In experiments on V2Zr (Fd-3m), the Debye temperature is 219 K (Laves phase, calorimetric). Within DFT-PBE, C15 V$_2$Zr is found to have a Poisson's ratio (Hill) of 0.469, a longitudinal wave velocity of the polycrystalline aggregate of 4.839 km/s, a polycrystalline transverse sound velocity of 1.163 km/s and a Debye temperature derived from elastic moduli of 155.1 K.
Within DFT-PBE, MoZn3 (space group Pm-3m) is found to have a Poisson's ratio (Hill) of 0.267, a longitudinal wave velocity of the polycrystalline aggregate of 5.330 km/s, a polycrystalline transverse sound velocity of 3.003 km/s and a Debye temperature derived from elastic moduli of 408.8 K.
In experiments on InP (F-43m), the Poisson's ratio is 0.36, the Vickers hardness is 435 kgf/mm², or 4.27 GPa (sphalerite, square pyramid, H50 load), the longitudinal speed of sound is 5.13 km/s, the transverse speed of sound is 3.1 km/s and the Debye temperature is 425 K (quoted as acoustic-phonon Debye temperature, approximate). Within DFT-PBE, zinc-blende InP (space group F-43m) is found to have a Poisson's ratio (Hill) of 0.277, a Vickers hardness (empirical model) of 4.725 GPa, a longitudinal wave velocity of the polycrystalline aggregate of 4.705 km/s, a polycrystalline transverse sound velocity of 2.612 km/s and a Debye temperature derived from elastic moduli of 290.9 K.
Experiment gives Si (Fd-3m) a Poisson's ratio of 0.28 (cubic), a Knoop hardness of 1150 kgf/mm² (cubic, 298 K), a longitudinal speed of sound of 9.04 km/s, a transverse speed of sound of 5.32 km/s (298 K, quasi-isotropic) and a Debye temperature of 645 K (compiled low-temperature limit). diamond cubic silicon was studied in r2SCAN+rVV10, where its Poisson's ratio (Hill) equals 0.216, its Vickers hardness (empirical model) equals 10.41 GPa, its longitudinal wave velocity of the polycrystalline aggregate equals 9.047 km/s, its polycrystalline transverse sound velocity equals 5.443 km/s and its Debye temperature derived from elastic moduli equals 659.9 K.
cubic perovskite CaTlF$_3$ was studied in DFT (LDA), where its Poisson's ratio (Hill) equals 0.323, its longitudinal wave velocity of the polycrystalline aggregate equals 4.153 km/s, its polycrystalline transverse sound velocity equals 2.123 km/s and its Debye temperature derived from elastic moduli equals 278.6 K.
half-Heusler PtScSb was studied in DFT-PBE, where its Poisson's ratio (Hill) equals 0.294, its longitudinal wave velocity of the polycrystalline aggregate equals 4.480 km/s, its polycrystalline transverse sound velocity equals 2.420 km/s and its Debye temperature derived from elastic moduli equals 288.1 K.
Experimentally, ScN (Fm-3m) has a Debye temperature of 721 K. rock-salt scandium nitride was studied in WC, where its Poisson's ratio (Hill) equals 0.190, its longitudinal wave velocity of the polycrystalline aggregate equals 9.977 km/s, its polycrystalline transverse sound velocity equals 6.170 km/s and its Debye temperature derived from elastic moduli equals 906.2 K.
Experimentally, In3Lu (Pm-3m) has a Debye temperature of 151 K (AuCu3 type, single crystal, Bloch-Grüneisen fit to resistivity). Within DFT-PBEsol, cubic In$_3$Lu (space group Pm$\bar{3}$m) is found to have a Poisson's ratio (Hill) of 0.306, a longitudinal wave velocity of the polycrystalline aggregate of 3.305 km/s, a polycrystalline transverse sound velocity of 1.747 km/s and a Debye temperature derived from elastic moduli of 203.9 K.
In experiments on CsPbCl3 (Pm-3m), the Poisson's ratio is 0.373 (cubic perovskite, single crystal, 323 K, isotropic Hill average from single-crystal elastic constants, ultrasonic pulse), the longitudinal speed of sound is 2.594 km/s (cubic perovskite, 323 K, isotropic Hill average from single-crystal constants, pulse ultrasonic elastic constants), the transverse speed of sound is 1.166 km/s (cubic perovskite, 323 K, isotropic Hill average from single-crystal constants, pulse ultrasonic elastic constants) and the Debye temperature is 119 K (cubic perovskite, 323 K, from elastic constants, from Hill average velocities, pulse ultrasonic elastic constants). cubic CsPbCl3 (space group Pm-3m) was studied in DFT-PBE, where its Poisson's ratio (Hill) equals 0.314, its longitudinal wave velocity of the polycrystalline aggregate equals 2.963 km/s, its polycrystalline transverse sound velocity equals 1.544 km/s and its Debye temperature derived from elastic moduli equals 153.2 K.
Measurements on LiI (Fm-3m) find a Poisson's ratio of 0.261 (rock salt, single crystal, 295 K, Hill average of single-crystal constants, ultrasonic pulse), a longitudinal speed of sound of 2.85 km/s (298 K), a transverse speed of sound of 1.608 km/s (isotropic speed) and a Debye temperature of 176 K (from elastic constants). LiI (space group Fm-3m) was studied in PBE+D3(BJ), where its Poisson's ratio (Hill) equals 0.223, its longitudinal wave velocity of the polycrystalline aggregate equals 3.293 km/s, its polycrystalline transverse sound velocity equals 1.967 km/s and its Debye temperature derived from elastic moduli equals 221.0 K.
Within DFT-PBE, Mo3TlN (space group Pm-3m) is found to have a Poisson's ratio (Hill) of 0.279, a longitudinal wave velocity of the polycrystalline aggregate of 5.837 km/s, a polycrystalline transverse sound velocity of 3.231 km/s and a Debye temperature derived from elastic moduli of 436.4 K.
In the lab, GaAs (F-43m) shows a Poisson's ratio of 0.24, a Vickers hardness of 6.8 GPa (load 0.5 N, 295 K), a longitudinal speed of sound of 5.24 km/s, a transverse speed of sound of 3.35 km/s (single crystal, 300 K, piezoelectrically active shear mode) and a Debye temperature of 345 K (calorimetric, low-temperature T^3 limit of the heat capacity). zinc-blende gallium arsenide (space group F$\bar{4}$3m) was studied in DFT (LDA), where its Poisson's ratio (Hill) equals 0.241, its Vickers hardness (empirical model) equals 6.936 GPa, its longitudinal wave velocity of the polycrystalline aggregate equals 4.991 km/s, its polycrystalline transverse sound velocity equals 2.914 km/s and its Debye temperature derived from elastic moduli equals 342.4 K.
cubic strontium selenide (space group Fm$\bar{3}$m) (using the SrTe cell parameters) was studied in DFT (LDA), where its Poisson's ratio (Hill) equals 0.128, its longitudinal wave velocity of the polycrystalline aggregate equals 3.373 km/s, its polycrystalline transverse sound velocity equals 2.204 km/s and its Debye temperature derived from elastic moduli equals 220.0 K.
Experiment gives unstrained GaSb (F-43m) a longitudinal speed of sound of 4.26 km/s (298 K) and a transverse speed of sound of 2.52 km/s. Experiment gives unstrained GaSb (sphalerite, F-43m) a Poisson's ratio of 0.3. Experiment gives unstrained GaSb (zincblende, F-43m) a Debye temperature of 266 K (300 K). Within DFT-r2SCAN, zinc-blende GaSb (space group F-43m) (on the lattice of AlSb) is found to have a Poisson's ratio (Hill) of 0.215, a longitudinal wave velocity of the polycrystalline aggregate of 4.156 km/s, a polycrystalline transverse sound velocity of 2.504 km/s and a Debye temperature derived from elastic moduli of 266.9 K.
GeSnO3 (space group Pm-3m) (on the lattice of GeTiO3) was studied in DFT-PBEsol, where its Poisson's ratio (Hill) equals 0.341, its longitudinal wave velocity of the polycrystalline aggregate equals 7.770 km/s, its polycrystalline transverse sound velocity equals 3.820 km/s and its Debye temperature derived from elastic moduli equals 568.5 K.
Within DFT-r2SCAN, cubic NbAg$_3$S$_4$ (space group P$\bar{4}$3m) is found to have a Poisson's ratio (Hill) of 0.302, a longitudinal wave velocity of the polycrystalline aggregate of 3.159 km/s, a polycrystalline transverse sound velocity of 1.683 km/s and a Debye temperature derived from elastic moduli of 185.2 K.